* Sc4O4IBr3 (Cm): rVV10 volume 20.9 Å³ per atom
* MgH2 (Pnma): LDA volume 7.9 Å³ per atom [measured: MgH2 (P42/mnm): volume 10.27 Å³/atom (diffraction)]
* Ga6AlP5As2 (R3m, No. 160): PET-OMat-S (machine-learned potential) volume 21.7 Å³ per atom
* MgCu2Al3 (P4/mmm): LDA volume 14.4 Å³ per atom
* brookite TiO2 (Pbca): HSE volume 10.6 Å³ per atom [measured: volume 10.72 Å³/atom (diffraction)]
* SiGe7 (P-4m2, No. 115), under 8 GPa: PET-MAD-S 1.6 (machine-learned potential) volume 20.5 Å³ per atom
* intermetallic MgLuScIn (F-43m, No. 216): SG4 volume 23.0 Å³ per atom
* intermetallic YTiNi4Ga2 (P-6m2, No. 187): HISS+SOC volume 14.4 Å³ per atom
* hexagonal-diamond Ge (P6_3/mmc, No. 194): r²SCAN volume 22.8 Å³ per atom [measured: Ge (Fd-3m): volume 22.64 Å³/atom (298 K, diffraction)]
* OsP4 (osmium phosphide) (C222_1, No. 20): TPSS volume 15.7 Å³ per atom
* Pb5Se4Te (C2/m, No. 12), uniaxial strain ∥ [001]: +1.5%: HSE volume 30.5 Å³ per atom
* Bi2ScAlO6 (bismuth scandium aluminum oxide) (R3, No. 146), under biaxial strain of -0.75% in the (0001) plane: r²SCAN volume 12.3 Å³ per atom
* intermetallic Ni2Cu2Al (I4/mmm, No. 139): GGA-PBEsol volume 11.2 Å³ per atom
* NbS (niobium sulfide) (P-6m2, No. 187): r²SCAN volume 15.6 Å³ per atom [measured: volume 15.55 Å³/atom (diffraction)]
* Li3N (lithium nitride) (Pm-3m, No. 221), uniaxial strain ∥ [001]: -1%: PET-MAD-S 1.6 (machine-learned potential) volume 14.3 Å³ per atom [measured: unstrained Li3N (P6/mmm): volume 11.36 Å³/atom (diffraction)]
* SrCaAl4Pt2Pb2 (Amm2): r²SCAN volume 22.4 Å³ per atom